First-principles data

α-VIr in Cmmm, #65 / PBEsol+SOC / density of states within about 0.2 eV of the Fermi level: 0.699 states/eV per atom
RuAl3 in Pmmn, #59 / PET-OMAD-S (machine-learned potential) / volume: 15.0 Å³/atom
GaAl2B2N5 in R3m, #160 / DFT-PBEsol / lowest optical phonon at the zone centre (negative if imaginary): 113.0 cm⁻¹ / mean electronic relative permittivity: 5.057 / long-wavelength refractive index (mean over directions): 2.249 / birefringence (extraordinary less ordinary index): -0.017
As5P3 in P3m1, #156, +3% axial strain along [11-20] at fixed cross-section / r2SCAN+rVV10 / density of states within about 0.2 eV of the Fermi level: 0.126 states/eV per atom
Mg6SO3Se2 in P1, #1, (100)-plane biaxial strain: +1% / DFT-r2SCAN / lattice constant a: 6.158 Å / lattice constant b: 6.280 Å / lattice constant c: 6.478 Å / density: 3.030 g/cm³ / mean distance to the nearest neighbour: 2.120 Å / shortest distance from Mg to its first shell of neighbours: 1.963 Å
Rb2AuCl in Cmcm, #63, +2.4% axial strain along [010] at fixed cross-section / DFT-PBEsol (remark: without LO-TO splitting) / highest zone-center phonon frequency: 135 cm-1
1T-GeI2, (0001)-plane biaxial strain: -0.75% / HISS / computed smallest direct gap: 2.891 eV; vs measured: unstrained GeI2 (P-3m1): band gap = 2.59 eV (optical measurement)
BaCF in C2/m, #12 / PET-MAD-S 1.6 (machine-learned potential) / shear modulus (Hill average): 19.91 GPa / Young's modulus (Hill average): 52.45 GPa / Poisson's ratio (Hill average): 0.317 / longitudinal speed of sound in a polycrystal: 4.145 km/s / transverse speed of sound in a polycrystal: 2.144 km/s / elastic Debye temperature: 256.9 K
ReSSe in F-43m, #216 / DFT-r2SCAN / volume: 19.0 Å³/atom
Cs2HgSe2 in I4/mmm, #139 / DFT-PBEsol (remark: without LO-TO splitting) / highest zone-center phonon frequency: 259 cm-1
CuAsS in Pmn2_1, #31, keeping the NiAsS lattice / BEEF-vdW / density of states within about 0.2 eV of the Fermi level: 0.366 states/eV per atom
GaAl2N3 in P-3m1 / DFT (LDA) / volume: 8.5 Å³/atom